[r2SCAN+rVV10] tetragonal ordered Sn0.2Si0.8C [I-4m2]: theoretical minimum direct energy gap = 1.540 eV
[PBEsol] W2MoN3 [Imm2], +2.4% biaxial strain in the (001) plane, other dimensions held: theoretical energy band gap = 0.00 eV
[B3LYP] HgZn2SeTe2 [P3m1]: theoretical minimum direct energy gap = 0.824 eV
[r²SCAN] trigonal ordered Mg0.5Zn0.5O [P3m1]: theoretical minimum direct energy gap = 2.305 eV [measured: Mg0.5Zn0.5O (alloy, P63mc): band gap = 4.5 eV (film)]
[optB88-vdW] monoclinic FeLi2MnO4 [P2], ε_[010] = +1.5%, uniaxial: theoretical energy band gap = 0.00 eV
[HSE06] wurtzite AsIn, (0001) biaxial strain, ε = +0.5%: theoretical energy band gap = 0.49 eV [measured: AsIn (wurtzite, P63mc): band gap = 0.48 eV (nanostructure, 10 K, polarized photocurrent spectroscopy)]
[rSCAN] tetragonal ordered Zr0.5Ti0.5O2 [P-4m2] (remark: doubtful): orientationally averaged effective hole mass (harmonic average) = 1.236 mₑ
[PET-OMat-S (machine-learned potential)] Fe4TeSO12 [Cmmm]: bulk modulus K = 170 GPa
[HSE06@PBE] HfGeSi4N8 [Pm], +2.25% uniaxial strain along [010], other dimensions held: theoretical energy band gap = 4.02 eV
[HSE03] trigonal ordered Sc0.5Al0.5N [P3m1], at p = 8 GPa: theoretical minimum direct energy gap = 4.352 eV
[PET-OMat-S (machine-learned potential)] trigonal ordered In0.5Ga0.5Sb [P3m1] (remark: without LO-TO splitting): highest-frequency Γ mode without LO–TO splitting = 190 cm-1
[r²SCAN] monoclinic InPtRuSb [Cm]: cell volume per atom = 19.3 A^3/atom